According to DFT-LDA, M'-YTaO<sub>4</sub> in P2/c, no. 13 has a calculated band gap of 3.87 eV. As measured, YTaO4 (P2/c) has an optical gap of 5.1 eV (at an unstated temperature, from absorption and luminescence, on a powder). At the PET-MAD-S 1.6 (machine-learned potential) level, HgPbSeTe in R3m, no. 160 (remark: without LO-TO splitting) shows a highest zone-center phonon of 148 cm⁻¹.